Calculated properties

HSE06+D3(BJ) gives V2Te [P4/nmm] a near-Fermi-level density of states (DOS, window half-width ≈ 0.2 eV) of 0.565 states/eV per atom. HSE06 hybrid DFT gives tetragonal BaPd<sub>2</sub>P<sub>2</sub> [#123] an E<sub>f</sub> of -0.98 eV/atom. optB88-vdW predicts that tetragonal Sr<sub>2</sub>Cu<sub>2</sub>CoO<sub>2</sub>S<sub>2</sub> [#139] has a near-Fermi-level density of states (DOS, window half-width ≈ 0.2 eV) of 0.445 states/eV per atom, a near-E<sub>F</sub> spin polarization of -66.98 % and a largest on-site spin moment of 1.633 Bohr magnetons. Measurements on Sr2Cu2CoO2S2 (I4/mmm) find an ordered moment of 3.81 μB (for Co, powder neutron diffraction). GGA-PBEsol gives monoclinic Lu<sub>2</sub>S<sub>3</sub> [#11] a calculated E<sub>gap</sub> of 1.73 eV. As measured, Lu2S3 (corundum, R-3c) has a band gap of 3.18 eV. DFT-LDA gives triclinic Be<sub>2</sub>Zn<sub>3</sub>CdSe<sub>2</sub>S<sub>2</sub>Te<sub>2</sub> [#1] (remark: doubtful: it includes the strain energy of another functional's geometry) an E<sub>f</sub> of -0.60 eV/atom. r2SCAN meta-GGA gives Lu4SiGe3S4 [I-42m] a V/N of 19.5 Å³ per atom. r2SCAN meta-GGA gives triclinic Na<sub>2</sub>InSbI<sub>3</sub>Br<sub>3</sub> [#1] an average distance from Br to its 4 nearest neighbors of 3.091 Å. AM05 gives Ba2AuSb [P4/mmm] an E<sub>f</sub> of -0.89 eV/atom. GGA-PBEsol predicts that rhombohedral Ni<sub>3</sub>C [#167] (+1% isotropic strain within the (10-10) plane) has a minimum optical phonon frequency ω<sub>min</sub> at the Γ point (imaginary modes negative) of 133.5 cm-1. GGA-PBEsol predicts that orthorhombic SiSe<sub>2</sub> [#43] (remark: without LO-TO splitting) has a top zone-centre optical mode of 488 cm-1. Experimentally, SiSe2 (bulk chain structure of edge-sharing tetrahedra, Ibam) has a highest zone-centre phonon of 515 cm⁻¹ (Raman). GGA-PBEsol gives zircon-type YVO<sub>4</sub> an ε<sub>s</sub> of 11.6. In the lab, it shows a static permittivity of 11.03 (polycrystal, microwave TE01δ resonator). GGA-PBEsol gives half-Heusler TiNiGe [#216] a VRH shear modulus G of 91.02 GPa, a Young's modulus (Voigt–Reuss–Hill average) of 229.8 GPa, a stiffness matrix element C11 of 266.5 GPa, a stiffness matrix element C12 of 108.6 GPa, a stiffness matrix element C44 of 100.1 GPa and a maximum zone-centre vibrational frequency of the computational cell of 300.5 cm-1.